Within N12-SX, Sr2PtH4 in I4/mmm (+2% biaxial strain in the (001) plane) is found to have a computed minimum direct band gap of 1.756 eV, a strain energy per atom of 2.843 meV atom⁻¹ and an average in-plane stress (tensile positive) of 1.765 GPa.
AgC2N3 in Pnma (-2% uniaxial strain along [001]) was studied in HSE, where its computed minimum direct band gap equals 5.207 eV.
lithium calcium silicide (Li2CaSi) in F-43m was studied in PBE0, where its computed minimum direct band gap equals 2.103 eV.
Within TPSSh, α-PbO2-type germanium dioxide (+1.5% shear strain between [010] and [100]) is found to have a computed minimum direct band gap of 3.315 eV. When unstrained GeO2 (rutile, P42/mnm) is measured, the band gap is 4.68 eV (10 K, optical absorption).
magnesium aluminum selenide (MgAl2Se4) in I-42m (+3% biaxial strain in the (001) plane) was studied in HSE, where its computed minimum direct band gap equals 2.943 eV, its strain energy per atom equals 10.97 meV atom⁻¹ and its average in-plane stress (tensile positive) equals 2.217 GPa.
Within HSE, zinc-blende Si0.5Ge0.5 (+1% uniaxial strain along [110]) is found to have a computed minimum direct band gap of 2.482 eV.
Within MGGAC, strontium peroxide in Immm (-2% uniaxial strain along [100]) is found to have a computed minimum direct band gap of 3.118 eV.
Within evGW@r²SCAN, sodium yttrium gallium sulfide (Na2YGaS4) in I-4 is found to have a computed minimum direct band gap of 5.641 eV.